Q: What does PET-OMat-S (machine-learned potential) give for rhombohedral Au₄W (R3̄m)?
A: The polycrystalline shear modulus in the Voigt-Reuss-Hill approximation is 12.07 GPa, the VRH Young's modulus is 35.32 GPa, the elastic tensor component C11 is 200.7 GPa, the elastic tensor component C12 is 186.2 GPa, the elastic tensor component C13 is 119.2 GPa and the elastic tensor component C33 is 183.3 GPa.

Task: estimate the MS0 result for cubic Ir₂Mg (Fd3̄m).
Answer: E_form -0.2 eV/atom

Q: What does r2SCAN give for Nb2Ni (I4/mcm) (+2.4% biaxial strain in the (100) plane)?
A: The lattice parameter c is 4.973 Å, the mass per unit volume is 8.502 g/cc, the mean NN distance is 2.576 Å, the shortest center-to-vertex distance in the Ni coordination polyhedron is 2.487 Å, the maximum distance from Ni to its first-shell neighbors is 2.672 Å and the out-of-plane strain normal to (100) is -2.542 %.

Q: What does PBEsol give for monoclinic Ag₂SiS₃ (Cc)?
A: The lowest zone-centre optic mode frequency (negative when imaginary) is 26.90 1/cm.

Q: What does MACE-MPA-0 (machine-learned potential) give for tetragonal AlZn₂Ag₄ (I4/mmm) (remark: doubtful: it relaxed to a cell whose proportions differ from the given one's by over 8%; without LO-TO splitting)?
A: The ω_max(Γ) is 233 1/cm.

Q: What does PBEsol give for rhombohedral BiCa₂ScO₆ (R3) (remark: without LO-TO splitting)?
A: The ω_max(Γ) is 653 1/cm.

Q: What does MACE-MPA-0 (machine-learned potential) give for rhombohedral PdCa₂Se (R3̄m)?
A: The lowest zone-centre optic mode frequency (negative when imaginary) is 85.48 1/cm.

Q: What does CHGNet 0.3.0 (machine-learned potential) give for PbBiVO5 (P-1)?
A: The mean atomic volume is 17 Å3/atom.

Task: estimate the PBEsol result for MnZnSe2 (R-3m) (remark: not the ground state).
Answer: bulk modulus B_0 67 GPa
In the lab, Zn0.5Mn0.5Se (alloy) shows a bulk modulus of 55 GPa (ultrasonic).

Q: What does SOGGA give for rhombohedral HgPbNa₂Cl₆ (R3) (+1.5% uniaxial strain along [1-100])?
A: The average high-frequency dielectric constant is 3.860 and the long-wavelength refractive index n_∞ averaged over polarisation directions is 1.965.

Q: What does HISS give for Sr2ZnO2Cl2 (I4/mmm)?
A: The calculated VBM–CBM gap is 4.2 eV.
As measured, Sr2ZnO2Cl2 (I4/mmm) has a band gap of 3.66 eV (powder, 295 K, diffuse reflectance).

Q: What does vdW-DF-cx give for CuAu-ordered CuAlSe2 (P-4m2) (+1.6% uniaxial strain along [110])?
A: The uniaxial stress σ (positive in tension) is 0.570 GPa.

Q: What does PBEsol give for cubic Cu₄YMg (F4̄3m)?
A: The mean atomic volume is 15 Å3/atom.

Task: estimate the r2SCAN result for orthorhombic ordered Sn₀.₂₅Si₀.₂₅Ge₀.₅ (Pmm2).
Answer: a-axis length 4.114 Å, b 4.135 Å, lattice parameter c 5.866 Å, mass per unit volume 4.859 g/cc and mean NN distance 2.493 Å

Q: What does LDA give for InSb (+2.4% uniaxial strain along [110])?
A: The strain energy per atom is 3.276 meV per atom and the uniaxial stress σ (positive in tension) is 1.352 GPa.

Q: What does rVV10 give for rhombohedral ZrS₂ (R3̄m) (+1% biaxial strain in the (0001) plane) (remark: without LO-TO splitting)?
A: The ω_max(Γ) is 324 1/cm.
Measurements on unstrained ZrS2 (1T trigonal, P-3m1) find a highest zone-centre phonon of 334 cm⁻¹ (300 K, micro-Raman spectroscopy).

Task: estimate the TPSS result for orthorhombic Si₃C (Imm2) (-4.5% biaxial strain in the (001) plane).
Answer: DOS within ~0.2 eV of E_F 0.213 states/eV per atom

Q: What does PET-OMAD-S (machine-learned potential) give for tetragonal AgPtSr₂N (P4/mmm)?
A: The E_form is -0.5 eV/atom.

Q: What does PET-OMAD-S (machine-learned potential) give for cubic BaRbAs (F4̄3m)?
A: The mean atomic volume is 41 Å3/atom.

Task: estimate the r2SCAN result for rhombohedral MoV₂TiO₆ (R3) (+2.4% biaxial strain in the (11-20) plane, other dimensions held) (remark: doubtful: the gap is so narrow that the bands may be crossed or inverted).
Answer: calculated VBM–CBM gap 0.1 eV

Task: estimate the r2SCAN+D4 result for rhombohedral Zn₂Cd₂S₃Se (R3m).
Answer: conduction-band effective mass 0.16 m0

Task: estimate the rVV10 result for rhombohedral ZnCuNiSr (R3m).
Answer: DOS within ~0.2 eV of E_F 0.483 states/eV per atom and avg. Fermi velocity v_F 5.102 10⁵ m/s

Q: What does WC give for chalcopyrite ZnSnP2 (I-42d)?
A: The mean atomic volume is 23 Å3/atom.

Q: What does SevenNet-l3i5 (machine-learned potential) give for tetragonal Li₅LuF₈ (I4̄m2)?
A: The E_form is -3.3 eV/atom.

Task: estimate the SCAN result for tetragonal Al₃Ru₄W (P4/mmm).
Answer: DOS within ~0.2 eV of E_F 0.291 states/eV per atom

Q: What does r2SCAN give for orthorhombic ordered HfSi₀.₅Ge₀.₅ (Pmn2₁)?
A: The average distance from Ge to its 9 nearest neighbors is 2.726 Å.

Q: What does rev-vdW-DF2 give for tetragonal Mo₆NbTi (P4/mmm)?
A: The DOS within ~0.2 eV of E_F is 0.608 states/eV per atom.

Q: What does MACE-MPA-0 (machine-learned potential) give for rhombohedral AlGa₃N₃P (R3m) (+2% biaxial strain in the (0001) plane)?
A: The strain energy per atom is 7.774 meV per atom and the average in-plane normal stress (+ tensile, − compressive) is 4.492 GPa.

Task: estimate the PBEsol result for LaGaGe (P6/mmm).
Answer: elastic tensor component C33 106.8 GPa, elastic tensor component C44 58.24 GPa, direction-averaged Drude plasma frequency 3.176 eV, Drude plasma frequency for light polarized in the basal plane 3.385 eV, ω_p ∥ c 2.710 eV and mean ρ_0 × λ over crystal directions 27.63 10⁻¹⁶ Ω m²

Q: What does PBEsol give for cubic CuPdCa₂ (Fm3̄m) (remark: without LO-TO splitting)?
A: The ω_max(Γ) is 216 1/cm.

Task: estimate the r2SCAN result for orthorhombic GaLaO₃ (Pnma) (+1.5% biaxial strain in the (001) plane).
Answer: mean atomic volume 12 Å3/atom
When unstrained GaLaO3 (Pnma) is measured, the volume is 11.74 Å³/atom (diffraction).

Q: What does PBEsol give for V3CoIr2 (C2/m) (remark: doubtful: the cell and its end members may not have kept one structure)?
A: The mixing energy relative to VIr and VCo in the P4/mmm structure is -2.792 meV per atom.